DFT results

[r2SCAN] Ti2Si (I4/mcm): volume = 15.4 Å³/atom
[PET-MAD-S 1.6 (machine-learned potential)] CdTl2Se2 (Pbam): volume = 30.4 Å³/atom
[LDA] WCo2Ge2 (Fmmm): volume = 13.0 Å³/atom
[PET-OMat-S (machine-learned potential)] Fe2CoAl (F-43m): volume = 11.5 Å³/atom
[PBEsol] NiOsY2Si3Ge (Pm): volume = 17.1 Å³/atom
[HSE06] Ba3CaCo2Na2N2 (Fmmm): volume = 23.7 Å³/atom
[PET-MAD-S 1.6+D3(BJ) (machine-learned potential)] RuP3 (P-1): volume = 15.1 Å³/atom
[rVV10] Sn3Ge2Se10 (C2/m): volume = 25.6 Å³/atom
[PET-MAD-S 1.6 (machine-learned potential)] AlB3PSbAs2 (Cm): volume = 16.4 Å³/atom
[PBEsol] BaAg2SiSe2Te2 (Fmm2): volume = 28.0 Å³/atom
[PET-OMAD-S (machine-learned potential)] SiGe3O8 (P-4): volume = 15.8 Å³/atom
[PET-OMAD-S (machine-learned potential)] Cd3PbSSe3 (Pmm2): volume = 29.5 Å³/atom
[PET-OMAD-S (machine-learned potential)] PdNb8 (Fmmm): volume = 17.2 Å³/atom
[rigid-ion Morse (force field)] tetragonal rutile SnO2: volume = 12.0 Å³/atom; vs experimental value: volume 11.92 Å³/atom (diffraction)
[r2SCAN] AgDyTe2 (P-42_1m): volume = 30.2 Å³/atom
[PBEsol] MoB (P2_1/m): volume = 10.2 Å³/atom; vs experimental value: MoB (I41/amd): volume 10.23 Å³/atom (diffraction)
[r2SCAN+D3(BJ)] Y5Te (P4/mmm): volume = 30.3 Å³/atom
[SevenNet-0+D3(BJ) (machine-learned potential)] Nb2La2CaBa3O12 (Pm): volume = 15.9 Å³/atom
[PET-OMat-S (machine-learned potential)] CuCd2GaSe4 (Fmm2): volume = 26.1 Å³/atom
[r2SCAN] Rb2RuCl5Br (I4mm): volume = 28.3 Å³/atom
[PBEsol] PbF3 (I4/mmm): volume = 22.4 Å³/atom
[r2SCAN] AgSc4Mg (P4/mmm): volume = 23.0 Å³/atom
[SCAN] zinc-blende MgSe (F-43m): volume = 26.2 Å³/atom
[r2SCAN] IrSrSi3 (Fmm2): volume = 18.3 Å³/atom
[HSE06] Pt2TaZr3Ge4 (Cm): volume = 17.5 Å³/atom
[SevenNet-0 (machine-learned potential)] Co5IrSc6 (Cmmm): volume = 15.6 Å³/atom
[PBEsol] In2Ag2Te3Se (C2): volume = 31.5 Å³/atom
[HSE06] KLiCu2Cl4 (I222): volume = 25.2 Å³/atom
[PBEsol] MnCd4S4Se (I-4): volume = 24.4 Å³/atom
[r2SCAN] V2SrBa2O8 (R-3m): volume = 15.4 Å³/atom
[SCAN+rVV10] Lu3TeSe2H3 (R32): volume = 16.0 Å³/atom
[r2SCAN+D3(BJ)] MgRb2ClBr3 (Immm): volume = 31.8 Å³/atom